monoclinic Li2YSbTe2Se2 (#10)
functional: r²SCAN0
calculated Eg: 1.86 eV

CdPbBi2 (I-42d)
functional: SCAN
calculated Eg: 0.00 eV

monoclinic SrAl2O4 (strontium monoaluminate) (#5), -0.75% biaxial strain in the (010) plane
functional: MGGAC
calculated Eg: 5.33 eV
experiment: unstrained SrAl2O4 (P21): band gap 6.5 eV

tetragonal KTlH2Br4 (#97)
functional: vdW-DF2
calculated Eg: 3.73 eV

Li2Nb2Se3S (P3m1), -3% uniaxial strain along [11-20]
functional: hybrid DFT (HSE06)
calculated Eg: 1.05 eV

rhombohedral Al4PAs2Sb (#160), +3% uniaxial strain along [0001]
functional: DFT (r2SCAN)
calculated Eg: 0.59 eV

hexagonal ScTe (scandium monotelluride) (#194), -0.8% biaxial strain in the (0001) plane
functional: hybrid DFT (HSE06)
calculated Eg: 0.00 eV

cubic TaRuSb (#216), +3.6% uniaxial strain along [001], other dimensions held
functional: DD-RSH-CAM
calculated Eg: 1.01 eV

monoclinic MgZn3O4 (#6)
functional: DSH
calculated Eg: 4.49 eV
experiment: MgZn3O4 (alloy, P63mc): band gap 3.83 eV (film, optical absorption)

CsK2Br3 (Immm)
functional: evGW@r²SCAN
calculated Eg: 7.83 eV

monoclinic Bi3SbS3Te3 (#6), -2.4% uniaxial strain along [010]
functional: rVV10
calculated Eg: 0.36 eV

tetragonal Ba2NbSnO6 (#123)
functional: hybrid DFT (HSE06)
calculated Eg: 0.00 eV